Computed values

Task: estimate the LDA result for LuH2 (lutetium dihydride) (Fm-3m) (with the lattice vectors of LaH2).
Answer: bulk modulus 14 GPa

Experiment gives Se (P3121) a bulk modulus of 14.9 GPa (single crystal, high-pressure single-crystal X-ray diffraction).
Task: estimate the PBE+D3 result for Se (elemental selenium) (P3_121).
Answer: bulk modulus 20 GPa

Task: estimate the LDA result for Fe3RhN (Pm-3m).
Answer: bulk modulus 207 GPa

Q: What does PET-OMat-S (machine-learned potential) give for LiNiSSe (P3m1)?
A: The bulk modulus is 60 GPa.